DFT results

* ordered Cd$_{0.4}$Hg$_{0.4}$Zn$_{0.2}$Te [I-4m2], arsenic at the tellurium position (next to 4 Hg), 10% As doping: DFT (r2SCAN) length of lattice vector a 4.492 Å, lattice parameter c 32.78 Å, doped-site bond distance d$_{avg}$, averaged over the 4 nearest neighbours 2.589 Å, relative change in volume per atom -2.547 %
* KSrRhH6 [F-43m]: mBEEF electron band mass 0.65 m_0
* B3 aluminium antimonide: hybrid DFT (HSE06) calculated largest energy gap near the Fermi level 1.767 eV, calculated gap between the highest occupied and lowest unoccupied levels 1.767 eV [measured: band gap = 1.6 eV]
* SSe$_{2}$ [P2$_{1}$], neutral sulfur monovacancy, S-rich limit, 48-atom supercell: DFT (LDA) (remark: doubtful: it includes the strain energy of another functional's geometry) energy of formation 1.51 eV
* Sb$_{2}$SeTe$_{2}$, neutral tellurium-on-antimony antisite (next to 2 Se and 4 Te) in a sheet, 20-atom cell, μ$_{i}$ = μ$_{i}$(pure element): DFT (PBEsol) energy of formation 1.03 eV
* In3PSb2 [P-3m1], (11-20) surface, 6.0 Å film: hybrid DFT (HSE06) (remark: doubtful: it includes the strain energy of another functional's geometry) surface energy per unit area 0.54 J/m2
* AsGa$_{6}$P$_{4}$Sb [C222], neutral phosphorus-on-gallium antisite (next to 4 P), 48-atom cell, μ$_{i}$ = μ$_{i}$(pure element): DFT (LDA) (remark: doubtful: it includes the strain energy of another functional's geometry) energy of formation 2.44 eV
* As$_{6}$La$_{5}$Y [C2/m], (0 1 0) facet, d$_{slab}$ = 12.8 Å: DFT (PBEsol) work function 3.27 eV
* TaPt2Se2S3Te [Cm]: vdW-DF3-opt1 N(E) within ~0.4 eV of E$_{F}$ 0.304 states/eV per atom
* Al$_{32}$Pd$_{15}$W [Im-3m]: DFT (r2SCAN) (remark: doubtful) N(E) within ~0.4 eV of E$_{F}$ 0.359 states/eV per atom
* As$_{2}$Ga$_{2}$In$_{5}$Sb$_{5}$ [R3m], neutral antimony-on-indium antisite (site 3 of 5), 42-atom cell, μ$_{i}$ = μ$_{i}$(pure element): DFT (PBEsol) (remark: doubtful: it relaxed to a cell whose proportions differ from the given one's by over 8%) energy of formation 1.37 eV
* δ′-Ti2N [I41/amd], (101) surface, 14.9 Å film: SG4 work function 2.70 eV
* Cu$_{2}$GaNi$_{3}$ [Cmmm], neutral gallium-on-copper antisite, 36-atom cell, μ$_{i}$ = μ$_{i}$(pure element): r2SCAN+rVV10 energy of formation -1.14 eV
* FeGa$_{3}$Mg$_{2}$ [P6$_{3}$/mmc]: DFT (PBEsol) length of lattice vector a 5.207 Å, lattice parameter c 8.068 Å, volumetric mass density 5.499 g/cm3, average nearest-neighbor distance ⟨d$_{NN}$⟩ 2.618 Å, separation of the closest pair of atoms 2.499 Å
* MnP-type tungsten monophosphide, indium at the tungsten position, 1 out of 16: DFT (r2SCAN) length of lattice vector a 5.790 Å, unit cell dimension b 3.293 Å, lattice parameter c 6.220 Å, doped-site bond distance d$_{avg}$, averaged over the 6 nearest neighbours 2.623 Å, relative change in volume per atom 1.975 %
* La$_{2}$Ni$_{9}$Sr [R-3m], neutral strontium-on-lanthanum antisite, 36-atom cell, μ$_{i}$ = μ$_{i}$(pure element): DFT (PBEsol) energy of formation 1.22 eV
* CaAgZnSi2 [I-4m2], neutral Si-on-Zn antisite, 25-atom cell, from the pure elements: DFT (LDA) (remark: doubtful: it includes the strain energy of another functional's geometry) energy of formation 1.01 eV
* Br$_{6}$NaRb$_{2}$Sc [I4/m], tellurium at the bromine position (2-fold site), 1 out of 30: revM06 (remark: doubtful) calculated largest energy gap near the Fermi level 2.920 eV
* BaPt$_{2}$Sb$_{2}$ [C2/m], (1 1 0) facet, d$_{slab}$ = 9.5 Å: DFT (r2SCAN) work function 3.79 eV
* BaIrGa2 [R-3m]: vdW-DF3-opt1 N(E) within ~0.2 eV of E$_{F}$ 0.715 states/eV per atom, average Fermi velocity 5.148 10⁵ m/s
* Rh$_{4}$Sc$_{5}$Zr [P4/mmm], (1 1 0) facet, d$_{slab}$ = 4.5 Å: DFT (r2SCAN) work function 3.65 eV
* Sc3Ir2Sn [P4/mmm], (101) surface, 9.0 Å film: DFT (LDA) work function 3.88 eV
* Ba$_{2}$CaFeO$_{6}$ [Fm-3m], (1 1 0) facet, d$_{slab}$ = 11.5 Å: BEEF-vdW N(E) within ~0.2 eV of E$_{F}$ 0.415 states/eV per atom, spin polarization around the Fermi energy -98.01 %, highest spin moment of any atom 2.279 Bohr magnetons
* orthorhombic CaGe$_{2}$O$_{5}$, indium at the germanium position (6-fold site), 1 out of 8: DFT (LDA) cell spin magnetic moment 1 Bohr magnetons, highest spin moment of any atom 0.169 Bohr magnetons
* Ti$_{3}$V, (110)-oriented slab, thickness of about 11 Å, with substitution of the outermost Ti by Zr: DFT (r2SCAN) (remark: doubtful: the average over energy may be far from the value at the Fermi level itself, and can even change the other way) N(E) within ~0.2 eV of E$_{F}$ 1.229 states/eV per atom
* C$_{3}$N$_{2}$Ti$_{8}$ [C2/m], neutral carbon-on-nitrogen antisite, supercell size: 26 atoms: DFT (PBEsol) N(E) within ~0.4 eV of E$_{F}$ 0.459 states/eV per atom
* GeO$_{8}$S$_{2}$ [C2/m], neutral lithium interstitial defect, supercell size: 33 atoms: EV93 cell spin magnetic moment 0.996 Bohr magnetons, highest spin moment of any atom 0.420 Bohr magnetons
* Au6Sn3Bi [Cmc21]: HLE17 N(E) within ~0.4 eV of E$_{F}$ 0.345 states/eV per atom
* ordered Zr$_{0.5}$Ti$_{0.5}$S$_{2}$ [P-1]: r2SCAN+D3(BJ) average volume per atom 20.9 Å3/atom
* CaLaSe$_{2}$ [I4$_{1}$/amd], sulfur at the selenium position, 1 out of 16: hybrid DFT (HSE06) N(E) within ~0.4 eV of E$_{F}$ 0.308 states/eV per atom
* ordered InP$_{0.25}$As$_{0.75}$ [R-3m], neutral arsenic monovacancy (site 2 of 2), supercell size: 32 atoms: DFT (r2SCAN) mean radial shift ⟨Δr⟩ of the defect's first neighbours (negative if inward) 0.157 Å, maximum host-atom displacement Δr$_{max}$ 0.158 Å
* SeSi$_{2}$ [P2$_{1}$/m]: BEEF-vdW average volume per atom 24.6 Å3/atom